Simulation summary

Ta5Mo (Cmmm) / v2-sregTM / D(E) averaged from about 0.4 eV below to about 0.4 eV above EF 1.163 states/eV per atom
Ni5Co3 (P2/m) / HSE12 (remark: doubtful: the cells may be in different spin or electronic states, so their differences needn't come from the stated change) / D(E) averaged from about 0.4 eV below to about 0.4 eV above EF 0.217 states/eV per atom / near-EF spin polarization -16.32 % / maximum local spin moment 2.235 μ_B
Ga3ZnCa (I-4m2), neutral vacancy on the Ga sublattice (VGa) (5-fold site), 25-atom cell / WC / D(E) averaged from about 0.4 eV below to about 0.4 eV above EF 0.311 states/eV per atom
Sn3Zr5Si (P6_3/mcm) / DFT (LDA) / D(E) averaged from about 0.4 eV below to about 0.4 eV above EF 0.605 states/eV per atom
ScPt7 (Fm-3m), neutral Sc vacancy, 32-atom cell / DFT (r2SCAN) / D(E) averaged from about 0.4 eV below to about 0.4 eV above EF 0.969 states/eV per atom
face-centered cubic cobalt / vdW-DF-cx / D(E) averaged from about 0.4 eV below to about 0.4 eV above EF 1.185 states/eV per atom / near-EF spin polarization -65.95 % / maximum local spin moment 1.626 μ_B [experiment: Co (cubic close-packed (fcc), nanocrystalline, Fm-3m): ordered moment 1.8 μB (film, 21.6 nm, for Co, 300 K, SQUID magnetometry)]
Al6Zn2Fe (P31m), substitutional Li on the Zn site (LiZn), 1 in 12 / hybrid DFT (HSE06) / D(E) averaged from about 0.4 eV below to about 0.4 eV above EF 0.316 states/eV per atom
A15 Cr3Ge, substitutional Si on the Ge site (SiGe), 1 in 8 / rSCAN / D(E) averaged from about 0.4 eV below to about 0.4 eV above EF 0.721 states/eV per atom
InZrTe (P4/nmm), substitutional P on the Te site (PTe), 1 in 8 / SCAN+rVV10 / D(E) averaged from about 0.4 eV below to about 0.4 eV above EF 0.489 states/eV per atom
LaAu3 (P63/mmc) / r²SCAN+SOC / D(E) averaged from about 0.4 eV below to about 0.4 eV above EF 0.390 states/eV per atom
Rh3BaGe2 (Imma), neutral vacancy on the Ge sublattice (VGe), 36-atom cell / optB88-vdW / D(E) averaged from about 0.4 eV below to about 0.4 eV above EF 0.457 states/eV per atom
RhLa6Sb2 (P31m) / DFT-PBEsol / D(E) averaged from about 0.4 eV below to about 0.4 eV above EF 1.172 states/eV per atom
Bi2AuZr6 (P31m), neutral Au on the Zr site (AuZr) (11-fold site), 27-atom cell / DFT (r2SCAN) / D(E) averaged from about 0.4 eV below to about 0.4 eV above EF 0.734 states/eV per atom
Al3CuAgPt (Pmm2) / v2-sregTM / D(E) averaged from about 0.4 eV below to about 0.4 eV above EF 0.399 states/eV per atom
PtCuSrGe2 (I-4m2) / DFT-PBEsol / D(E) averaged from about 0.4 eV below to about 0.4 eV above EF 0.463 states/eV per atom
Hf4Rh3Zn (I4/mmm), Ni substituting for Rh (14-fold site), 1 in 12 / DFT (r2SCAN) / D(E) averaged from about 0.4 eV below to about 0.4 eV above EF 0.648 states/eV per atom